Computed values

With r2SCAN+rVV10, we obtain for Mg<sub>2</sub>Cd<sub>2</sub>TeSe<sub>3</sub> (C2, #5) an average volume per atom of 29 A^3/atom.
With r2SCAN+rVV10, we obtain for Cu<sub>16</sub>Mg<sub>7</sub>CrSn<sub>8</sub>Te<sub>32</sub> (I222, #23) an average volume per atom of 29 A^3/atom.
With r2SCANh, we obtain for ε-FeSi an average volume per atom of 11 A^3/atom.
Calculations on MgNb15N20 (Cm) (no spin) with DFT (r2SCAN) yield an average volume per atom of 11 A^3/atom.
Calculations on CuAsO<sub>4</sub> (C2/c, #15) with DFT (PBEsol) yield an average volume per atom of 14 A^3/atom.
With DFT (r2SCAN), we obtain for InOsO<sub>4</sub> (P2<sub>1</sub>/c, #14) an average volume per atom of 12 A^3/atom.
With hybrid DFT (HSE06), we obtain for CaAl<sub>2</sub>H<sub>8</sub> (P2<sub>1</sub>/c, #14) an average volume per atom of 10 A^3/atom.
Calculations on Ta8W (I4/mmm) with DFT (PBEsol) yield an average volume per atom of 17 A^3/atom.
With DFT (r2SCAN), we obtain for MnPtZn2 (Pmmn) an average volume per atom of 14 A^3/atom.
With hybrid DFT (HSE06), we obtain for alpha'-Sr2SiO4 (Pnma) an average volume per atom of 14 A^3/atom.
With r2SCAN+rVV10, we obtain for MoAl<sub>31</sub>Bi<sub>16</sub>P<sub>16</sub> (C2, #5) an average volume per atom of 25 A^3/atom.
With DFT (r2SCAN), we obtain for TaNi<sub>9</sub>Sb<sub>2</sub> (Pmmn, #59) an average volume per atom of 12 A^3/atom.
With DFT (r2SCAN), we obtain for FeSb<sub>2</sub> (Pnnm, #58) an average volume per atom of 21 A^3/atom. When it is measured, the volume is 20.32 Å³/atom (diffraction).
Calculations on Au<sub>2</sub>Ga<sub>2</sub>TeS<sub>3</sub> (C2, #5) with DFT (r2SCAN) yield an average volume per atom of 23 A^3/atom.
Calculations on Tm<sub>2</sub>NiAs<sub>2</sub> (P6<sub>3</sub>/mmc, #194) with DFT (r2SCAN) yield an average volume per atom of 20 A^3/atom. In experiments on Tm2NiAs2 (P63/mmc), the volume is 19.85 Å³/atom (diffraction).
With DFT (r2SCAN), we obtain for Li<sub>3</sub>W<sub>2</sub>N<sub>5</sub> (I4<sub>1</sub>, #80) an average volume per atom of 14 A^3/atom.
Calculations on Ba<sub>2</sub>Hf<sub>7</sub>O<sub>16</sub> (R-3, #148) with DFT (r2SCAN) yield an average volume per atom of 13 A^3/atom.
With r2SCAN+rVV10, we obtain for wurtsalt ZnZrN<sub>2</sub> an average volume per atom of 12 A^3/atom.
With DFT (r2SCAN), we obtain for V<sub>3</sub>B<sub>4</sub> (Immm, #71) an average volume per atom of 8 A^3/atom. In the lab, it shows a volume of 8.52 Å³/atom (diffraction).
Calculations on TlTaSe<sub>3</sub> (Pnma, #62) with r2SCAN+rVV10 yield an average volume per atom of 26 A^3/atom.
With r2SCAN0, we obtain for Ca<sub>26</sub>ZnO<sub>27</sub> (Fm-3m, #225) an average volume per atom of 13 A^3/atom.
With DFT (r2SCAN), we obtain for Sc<sub>3</sub>Ni<sub>4</sub>Al (R-3m, #166) an average volume per atom of 15 A^3/atom.
With DFT (r2SCAN), we obtain for ZrP<sub>2</sub> (Pnma, #62) an average volume per atom of 17 A^3/atom. Experiment gives it a volume of 16.69 Å³/atom (diffraction).
With r2SCAN+rVV10, we obtain for NaNbS<sub>2</sub> (P6<sub>3</sub>/mmc, #194) an average volume per atom of 18 A^3/atom. Measurements on it find a volume of 17.81 Å³/atom (diffraction).